When La2NiSnS6 (P2_1/m) is calculated with r2SCAN+rVV10, the mass density is 5.19 g/cm3, the E_compound − E_competing phases is 85 meV atom⁻¹, the E_coh is 5.01 eV atom⁻¹ and the density of states at the Fermi level is 0.20 per eV per atom.

We ran r2SCAN meta-GGA on Ga2ZrO3 (P21/c) and found that its mass density is 5.24 g/cm3, its E_compound − E_competing phases is 103 meV atom⁻¹, its E_coh is 5.67 eV atom⁻¹ and its density of states at the Fermi level is 0.05 per eV per atom.

When Ni3PdSb3 (P-3m1) is calculated with r2SCAN+rVV10, the net magnetic moment μ is 0.00 μB/atom.

When Rh4TcO8 (R-3m) is calculated with r2SCAN meta-GGA (remark: the magnetic order is undecided), the net magnetic moment μ is 0.34 μB/atom.

When Ti7Mn2Cu3O2 (Imma) is calculated with r2SCAN meta-GGA, the largest site-resolved magnetic moment is 3.07 Bohr magnetons, the μ_0M_s is 0.00 T, the magnitude of the spin polarisation P at the Fermi energy is 0.00 % and the FM stabilisation energy against the most favourable competing order is -117.6 meV per magnetic atom.

When CrTiO4 (Cmmm) is calculated with r2SCAN meta-GGA, the largest site-resolved magnetic moment is 1.84 Bohr magnetons, the μ_0M_s is 0.39 T, the magnitude of the spin polarisation P at the Fermi energy is 100 % and the FM stabilisation energy against the most favourable competing order is 24 meV per magnetic atom.

When Nb4Fe5Ge3 (C2/m) is calculated with r2SCAN meta-GGA, the heat of formation is -0.26 eV atom⁻¹.

When HfMoRu (Cmmm) is calculated with r2SCAN meta-GGA, the net magnetic moment μ is 0.00 μB/atom.

We ran r2SCAN+U on CaMg6V5O12 (Cm) and found that its net magnetic moment μ is 0.00 μB/atom.

When Lu2FeCoC2 (P4_2/mcm) is calculated with r2SCAN meta-GGA, the modulus of elasticity in shear is 78 GPa and the tensile modulus is 196 GPa.

We ran r2SCAN meta-GGA on ordered K0.5Li0.5O (P2_1/m) and found that its bulk modulus K is 46 GPa.

We ran DFT (PBEsol) on ScFeAl (Imma) and found that its modulus of elasticity in shear is 65 GPa and its tensile modulus is 164 GPa.

When CrSBr (Pmmn) is calculated with r2SCAN+rVV10 fit to orders, the width of the magnon spectrum from mapping the energies of magnetic orders onto a spin model is 81 meV, the Weiss constant from a fit to ordered spin states is 330 K and the TC^MFA (total-energy mapping) is 330 K. In experiments on it, the highest magnon energy is 45 meV (roughly, by inelastic neutron scattering, on single crystals).

When the Ca2CoPd2Si (110) surface (C2/m) (non-spin-polarized) is calculated with DFT (PBEsol), the work function φ is 2.78 eV.

When InBi (P63mc) is calculated with the RPA on formation and cohesion (on r2SCAN's orbitals), the RPA cohesive energy is 2.47 eV atom⁻¹ and the formation energy from exact exchange plus RPA correlation (EXX+RPA) is 0.02 eV atom⁻¹.

We ran r2SCAN+rVV10 on the (001) surface of Li3In3Sn5 (P-42m) and found that its surface energy is 0.72 J/m2.

We ran r2SCAN+rVV10 on ordered CaTe0.2S0.8 (R-3m) and found that its heat of formation is -2.34 eV atom⁻¹.

We ran r2SCAN meta-GGA on the VMo (015) surface (Imma) and found that its surface energy is 3.21 J/m2.

When the CsRbKAuPb3Sn (100) surface (Pmn2_1) is calculated with r2SCAN+rVV10, the surface energy is 0.34 J/m2.

When MnPdPt (I4/mmm) is calculated with r2SCAN meta-GGA, the net magnetic moment μ is 0.79 μB/atom.

When Sc7Zr2S11 (P-1) is calculated with r2SCAN+rVV10, the mass density is 3.72 g/cm3, the E_compound − E_competing phases is 35 meV atom⁻¹, the E_coh is 5.91 eV atom⁻¹ and the density of states at the Fermi level is 0.36 per eV per atom.

We ran r2SCAN+rVV10 on Cu2TiO3(SeO3) (P-1) and found that its net magnetic moment μ is 0.00 μB/atom.

When Ta2Mn (I4/mmm) is calculated with r2SCAN meta-GGA, the net magnetic moment μ is 0.00 μB/atom.

We ran r2SCAN meta-GGA on the (100) surface of Y2BeAl2O7 (P-421m) and found that its surface energy is 1.45 J/m2.

When Ta2MoC2 (P6_3/mmc) is calculated with r2SCAN meta-GGA, the V/N is 12.3 Å³ per atom.

When CaSn(CO3)2 (P21/c) is calculated with r2SCAN meta-GGA, the mass density is 3.64 g/cm3, the E_compound − E_competing phases is 87 meV atom⁻¹ and the E_coh is 5.66 eV atom⁻¹.

When calcite CaCO3 is calculated with an optimally tuned hybrid, the calculated VBM–CBM gap is 9.28 eV.

When Co6Pd2C (P4/mmm) is calculated with r2SCAN meta-GGA, the net magnetic moment μ is 0.00 μB/atom.

We ran r2SCAN linear response, Monte Carlo on zinc blende CoO and found that its AFM transition temperature T_N from linear-response Jij is 55 K. Measurements on CoO (rocksalt, Fm-3m) find a Néel temperature of 293 K (bulk).

When Sc2TiCoC3 (P4/mmm) is calculated with DFT (PBEsol), the heat of formation is -0.43 eV atom⁻¹.

When Ba2ScCrN4 (Pca21) is calculated with r2SCAN meta-GGA, the heat of formation is -1.09 eV atom⁻¹.

When Mn2Ga2C (P6_3/mmc) is calculated with r2SCAN meta-GGA, the bulk modulus K is 118 GPa.